Calculated properties

Formula & Symmetry & System & Functional & Remark & Result & observed \\
\hline
rhombohedral ordered Li$_{0.5}$Na$_{0.5}$Cl$_{0.5}$Br$_{0.5}$ & No. 160 & (0001) biaxial strain, ε = +3% & PBE+D3 & - & atomic volume 22.2 Å³ per atom & - \\
tetragonal Bi2 Ga1 Tl1 & No. 123 & (001) biaxial strain, ε = -1% & PBEsol & - & strain component in the direction normal to (001) 1.407 % & - \\
trigonal Hg4 Mg2 Se3 Te3 & No. 156 & - & PBEsol & - & atomic volume 31.1 Å³ per atom & - \\
trigonal Hf2 N6 Nb1 Zr3 & No. 156 & - & PET-OMAD-S (machine-learned potential) & - & lowest Γ-point phonon frequency excluding acoustic modes (imaginary reported as negative) 72.94 cm^-1 & - \\
Ba2BiTaO6 & C2/m & - & TPSS & doubtful: it includes the strain energy of another functional's geometry & heat of formation -2.57 eV atom⁻¹ & - \\
monoclinic C3 Ge3 Pb1 Si5 & No. 8 & - & PBEsol & - & heat of formation 0.25 eV atom⁻¹ & - \\
tetragonal yttrium niobate (YNbO$_{4}$) & No. 115 & - & PBEsol & doubtful & harmonic average of the effective mass of holes over crystal directions 1.373 m₀ & - \\
tetragonal Al1 Li1 O6 Zr2 & No. 123 & - & SevenNet-0 (machine-learned potential) & - & heat of formation -2.24 eV atom⁻¹ & - \\
Si3C2Ge & Cm & -0.75% biaxial strain in the (001) plane & GFN1-xTB (tight binding) & - & atomic volume 14.4 Å³ per atom & - \\
4H-silicon carbide & No. 186 & 5 GPa & PBE & - & theoretical direct band gap 3.350 eV & SiC (3C, F-43m) at ambient pressure: smallest direct gap = 6.0 eV (298 K) \\
Ba2ZrSnO6 & Cmmm & on the lattice of Pb2ZrSnO6 & HSE06@PBE & - & theoretical E$_{g}$ 5.36 eV & unstrained BaZr0.5Sn0.5O3 (alloy, Pm-3m): band gap = 4.2 eV (UV-vis diffuse reflectance at room temperature) \\
hexagonal Co6 Nb1 W1 & No. 187 & - & MACE-MPA-0 (machine-learned potential) & - & polycrystalline shear modulus in the Voigt-Reuss-Hill approximation 111.8 GPa; E$_{VRH}$ 291.8 GPa; C$_{11}$ 418.5 GPa; C$_{12}$ 169.7 GPa; C$_{13}$ 154.7 GPa; C$_{33}$ 448.9 GPa & - \\
rhombohedral silver (Ag) & No. 166 & ε = +3% along [1-100], all other strain components zero & PBEsol & - & DOS within ~0.2 eV of E$_{F}$ 0.279 states/eV per atom; ⟨v$_{F}$⟩ 13.15 10⁵ m/s; uniaxial stress (tension positive) 4.523 GPa & - \\
tetragonal Co2 Ho2 Pb1 & No. 127 & - & PBE & - & heat of formation -0.25 eV atom⁻¹ & - \\
monoclinic ordered CuGa$_{0.5}$Al$_{0.5}$O$_{2}$ & No. 12 & - & PBE & - & ρ 5.503 g cm⁻³; mean nearest-neighbor separation 1.900 angstrom; a-axis lattice constant 11.61 angstrom; lattice parameter b 2.949 angstrom; lattice parameter c 5.126 angstrom; conventional unit-cell parameter β 98.45 deg & - \\
monoclinic Ga3 N4 Y1 & No. 7 & - & vdW-DF-cx & doubtful & harmonic average of the effective mass of holes over crystal directions 0.534 m₀ & - \\
hexagonal-diamond Ge & P63/mmc & -1.5% uniaxial strain along [11-20] & GFN1-xTB (tight binding) & - & lowest Γ-point phonon frequency excluding acoustic modes (imaginary reported as negative) 48.22 cm^-1 & - \\
orthorhombic Ga1 N4 Y3 & No. 65 & constrained to the Y$_{3}$InN$_{4}$ lattice & PBEsol & - & mean nearest-neighbor separation 2.353 angstrom; mean Ga-site bond distance (CN = 6) 2.380 angstrom & - \\
Cd7S5Se2 & R3m & +2% uniaxial strain along [1-100], other dimensions held & Stillinger-Weber (force field) & - & E$_{strained}$ − E$_{unstrained}$ 3.521 meV atom⁻¹; uniaxial stress (tension positive) 2.190 GPa & - \\
hexagonal scandium oxysulfide (Sc$_{2}$O$_{2}$S) & No. 194 & ε = +1.5% along [1-100], all other strain components zero & PBEsol & - & electron effective mass m* 0.79 m₀ & - \\
orthorhombic ordered CdS$_{0.25}$Se$_{0.25}$Te$_{0.5}$ & No. 25 & - & r2SCAN+rVV10 & - & theoretical E$_{g}$ 0.00 eV & - \\
orthorhombic trinickel aluminide (Ni$_{3}$Al) & No. 59 & constrained to the Cu$_{3}$Al lattice & PBEsol & - & mean nearest-neighbor separation 2.531 angstrom; mean Ni-site bond distance (CN = 12) 2.567 angstrom & - \\
orthorhombic Ag1 Al1 Ni1 Pt1 & No. 47 & - & AM05 & - & DOS within ~0.2 eV of E$_{F}$ 0.274 states/eV per atom; ⟨v$_{F}$⟩ 3.998 10⁵ m/s & - \\
monoclinic S2 Sn1 Zn1 & No. 6 & - & rVV10 & - & K$_{0}$ 26 GPa & - \\